LaAu2Si2 in I4/mmm, under biaxial strain of -1.5% in the (001) plane
functional: r²SCAN
lattice constant a: 4.305 Å
lattice constant c: 10.38 Å
density: 10.16 g/cm³
mean distance to the nearest neighbour: 2.628 Å
shortest distance from Au to its first shell of neighbours: 2.576 Å
longest distance from Au to its first shell of neighbours: 2.576 Å
experiment: unstrained LaAu2Si2 (ThCr2Si2 type, I4/mmm): a = 4.337, c = 10.18 Å (X-ray powder diffraction)

ordered Ta0.75Nb0.25Co2 in R3m, under biaxial strain of -1.5% in the (0001) plane
functional: GGA-PBE
lattice constant a: 4.680 Å
lattice constant c: 23.54 Å
density: 12.35 g/cm³
mean distance to the nearest neighbour: 2.479 Å
shortest distance from Nb to its first shell of neighbours: 2.747 Å
longest distance from Nb to its first shell of neighbours: 2.908 Å

Cs2MoHgF6 in Fm-3m
functional: GGA-PBE
lattice constant a: 10.02 Å
density: 4.464 g/cm³
mean distance to the nearest neighbour: 2.402 Å

ordered W0.75Mo0.25N in Pmm2, under biaxial strain of -0.8% in the (100) plane
functional: GGA-PBE
lattice constant a: 2.888 Å
lattice constant b: 5.747 Å
lattice constant c: 4.935 Å
density: 14.26 g/cm³
mean distance to the nearest neighbour: 2.173 Å
shortest distance from W to its first shell of neighbours: 2.143 Å

Ca4BiAs in I4mm, pressure: 1 GPa
functional: GGA-PBEsol
lattice constant a: 4.603 Å
lattice constant c: 16.21 Å
density: 4.297 g/cm³
mean distance to the nearest neighbour: 3.051 Å
shortest distance from Ca to its first shell of neighbours: 2.989 Å
longest distance from Ca to its first shell of neighbours: 3.833 Å

KNi2Se2 in I4/mmm, under biaxial strain of +2% in the (001) plane
functional: GGA-PBEsol
lattice constant a: 3.950 Å
lattice constant c: 12.45 Å
density: 5.377 g/cm³
mean distance to the nearest neighbour: 2.549 Å
shortest distance from Ni to its first shell of neighbours: 2.350 Å
longest distance from Ni to its first shell of neighbours: 2.350 Å
experiment: unstrained KNi2Se2 (I4/mmm): a = 3.909, c = 13.412 Å (300 K, diffraction)

ordered Mg0.5Zn0.5O in R3m, under biaxial strain of +2.4% in the (0001) plane
functional: GGA-PBEsol
lattice constant a: 3.309 Å
lattice constant c: 30.97 Å
density: 4.129 g/cm³
mean distance to the nearest neighbour: 1.985 Å
shortest distance from Zn to its first shell of neighbours: 1.982 Å
longest distance from Zn to its first shell of neighbours: 2.005 Å

KLaZr2O6 in Amm2
functional: GGA-PBEsol
lattice constant a: 8.306 Å
lattice constant b: 5.790 Å
lattice constant c: 5.836 Å
density: 5.401 g/cm³
mean distance to the nearest neighbour: 2.180 Å

Bi6Te5Se in P3m1
functional: PBE+D3(BJ)
lattice constant a: 4.388 Å
lattice constant c: 23.65 Å
density: 8.300 g/cm³
mean distance to the nearest neighbour: 3.082 Å
shortest distance from Bi to its first shell of neighbours: 3.051 Å
longest distance from Bi to its first shell of neighbours: 3.247 Å

thortveitite-type In2Ge2O7 in C2/m, at 3 GPa
functional: GGA-PBE
lattice constant a: 6.701 Å
lattice constant b: 8.890 Å
lattice constant c: 4.990 Å
density: 5.561 g/cm³
mean distance to the nearest neighbour: 1.839 Å
shortest distance from Ge to its first shell of neighbours: 1.755 Å
experiment: In2Ge2O7 (C2/m): a = 6.647, b = 8.773, c = 4.918 Å (300 K, X-ray diffraction, on the paper's own axes)

TlCrVO5 in Pmn21
functional: PBE+U
lattice constant a: 3.856 Å
lattice constant b: 7.198 Å
lattice constant c: 10.64 Å

ScAlNb2O8 in C222
functional: r²SCAN
lattice constant a: 5.469 Å
lattice constant b: 9.846 Å
lattice constant c: 5.481 Å
density: 4.340 g/cm³
mean distance to the nearest neighbour: 1.947 Å
shortest distance from Sc to its first shell of neighbours: 2.091 Å

WMo2Ni2 in C2/m, +1% uniaxial strain along [100]
functional: GGA-PBE
lattice constant a: 8.893 Å
lattice constant b: 2.629 Å
lattice constant c: 6.680 Å
density: 11.70 g/cm³
mean distance to the nearest neighbour: 2.614 Å
shortest distance from Mo to its first shell of neighbours: 2.610 Å

2H-tungsten(IV) selenide in P63/mmc, under biaxial strain of +1.5% in the (0001) plane
functional: rev-vdW-DF2
lattice constant a: 3.352 Å
lattice constant c: 13.01 Å
density: 8.969 g/cm³
mean distance to the nearest neighbour: 2.556 Å
shortest distance from W to its first shell of neighbours: 2.556 Å
longest distance from W to its first shell of neighbours: 2.556 Å
experiment: unstrained WSe2 (2H, P63/mmc): a = 3.282, c = 12.937 Å; unstrained WSe2 (hexagonal, P63/mmc): density = 9 g/cm³

WMoN2 in P3m1
functional: GGA-PBEsol
lattice constant a: 2.905 Å
lattice constant c: 6.322 Å
density: 11.06 g/cm³
mean distance to the nearest neighbour: 1.981 Å
shortest distance from N to its first shell of neighbours: 1.975 Å
longest distance from N to its first shell of neighbours: 2.061 Å

rock-salt GeSe in Fm-3m
functional: GGA-PBEsol
lattice constant a: 5.555 Å
density: 5.875 g/cm³
mean distance to the nearest neighbour: 2.777 Å
experiment: a = 5.73 Å (high-temperature cubic B1); GeSe (Pnma): density = 5.6 g/cm³

SrCr2F8 in C2/m
functional: PBE+U
lattice constant a: 6.450 Å
lattice constant b: 10.47 Å
lattice constant c: 3.870 Å
β of the conventional cell: 97.50 °

B31 nickel monosilicide, under biaxial strain of -1.5% in the (100) plane
functional: GGA-PBE
lattice constant a: 5.256 Å
lattice constant b: 3.300 Å
lattice constant c: 5.538 Å
density: 6.000 g/cm³
mean distance to the nearest neighbour: 2.284 Å
shortest distance from Ni to its first shell of neighbours: 2.284 Å
experiment: NiSi (Pnma): a = 5.18, b = 3.34, c = 5.62 Å (diffraction, on the paper's own axes); unstrained NiSi (orthorhombic, Pnma): density = 5.92 g/cm³ (theoretical density)

Hf3CN2 in C2/m, under biaxial strain of -3% in the (001) plane
functional: r²SCAN
lattice constant a: 16.22 Å
lattice constant b: 3.123 Å
lattice constant c: 5.656 Å
density: 14.13 g/cm³
mean distance to the nearest neighbour: 2.205 Å
shortest distance from Hf to its first shell of neighbours: 2.196 Å

Fe2PtPd2Ni3 in Pmm2
functional: GGA-PBEsol
lattice constant a: 3.633 Å
lattice constant b: 3.698 Å
lattice constant c: 7.407 Å
density: 11.61 g/cm³
mean distance to the nearest neighbour: 2.552 Å

InGa3N4 in P3m1, +0.5% biaxial strain in the (0001) plane
functional: GGA-PBE
lattice constant a: 3.322 Å
lattice constant c: 10.81 Å
density: 6.111 g/cm³
mean distance to the nearest neighbour: 1.988 Å
shortest distance from N to its first shell of neighbours: 1.948 Å
longest distance from N to its first shell of neighbours: 2.200 Å

Pr3Co11B4 in P6/mmm
functional: GGA-PBE
lattice constant a: 5.153 Å
lattice constant c: 9.717 Å
experiment: a = 5.14, c = 9.763 Å (diffraction)

GaAlAsSb in R3m, under biaxial strain of -1% in the (0001) plane
functional: GGA-PBE
lattice constant a: 4.181 Å
lattice constant c: 20.86 Å
density: 4.629 g/cm³
mean distance to the nearest neighbour: 2.537 Å
shortest distance from Sb to its first shell of neighbours: 2.612 Å
longest distance from Sb to its first shell of neighbours: 2.690 Å

CaCNSb in R3m, at 0.5 GPa
functional: GGA-PBEsol
lattice constant a: 4.189 Å
lattice constant c: 17.48 Å
density: 3.523 g/cm³
mean distance to the nearest neighbour: 1.734 Å
shortest distance from Ca to its first shell of neighbours: 2.518 Å
longest distance from Ca to its first shell of neighbours: 2.518 Å

HfZr2TaN4 in P3m1, under biaxial strain of -1% in the (0001) plane
functional: GGA-PBE
lattice constant a: 3.089 Å
lattice constant c: 22.20 Å
density: 10.82 g/cm³
mean distance to the nearest neighbour: 2.239 Å
shortest distance from N to its first shell of neighbours: 2.215 Å
longest distance from N to its first shell of neighbours: 2.321 Å

Ti4AgCu3 in Amm2
functional: GGA-PBEsol
lattice constant a: 3.111 Å
lattice constant b: 6.251 Å
lattice constant c: 11.91 Å
density: 7.026 g/cm³
mean distance to the nearest neighbour: 2.594 Å
shortest distance from Ag to its first shell of neighbours: 2.658 Å

In6GaAlN8 in P3m1, -1.5% biaxial strain in the (0001) plane
functional: DFT-LDA
lattice constant a: 6.707 Å
lattice constant c: 5.585 Å
density: 6.851 g/cm³
mean distance to the nearest neighbour: 1.980 Å
shortest distance from Al to its first shell of neighbours: 1.872 Å
longest distance from Al to its first shell of neighbours: 1.892 Å

SnGe2N4 in Imma, under biaxial strain of +0.75% in the (001) plane
functional: GGA-PBE
lattice constant a: 6.118 Å
lattice constant b: 6.162 Å
lattice constant c: 8.540 Å
density: 6.602 g/cm³
mean distance to the nearest neighbour: 1.988 Å
shortest distance from Sn to its first shell of neighbours: 2.155 Å

rutile-type zirconium(IV) oxide in P42/mnm, under biaxial strain of +1.2% in the (001) plane
functional: GGA-PBEsol
lattice constant a: 4.912 Å
lattice constant c: 3.219 Å
density: 5.269 g/cm³
mean distance to the nearest neighbour: 2.101 Å
shortest distance from O to its first shell of neighbours: 2.101 Å
longest distance from O to its first shell of neighbours: 2.122 Å
experiment: unstrained ZrO2 (phase not stated): density = 6 g/cm³ (ceramic)

CuIn2GeO6 in P-6m2
functional: r²SCAN
lattice constant a: 3.437 Å
lattice constant c: 11.46 Å
density: 6.544 g/cm³
mean distance to the nearest neighbour: 1.948 Å

In2Ga2P3F3 in R3
functional: DFT-LDA
lattice constant a: 6.412 Å
lattice constant c: 16.63 Å
density: 4.366 g/cm³
mean distance to the nearest neighbour: 2.217 Å

WMo3S2Se6 in Cm
functional: r2SCAN+D3(BJ)
lattice constant a: 26.41 Å
lattice constant b: 3.266 Å
lattice constant c: 5.656 Å
density: 7.027 g/cm³
mean distance to the nearest neighbour: 2.464 Å
β of the conventional cell: 102.0 °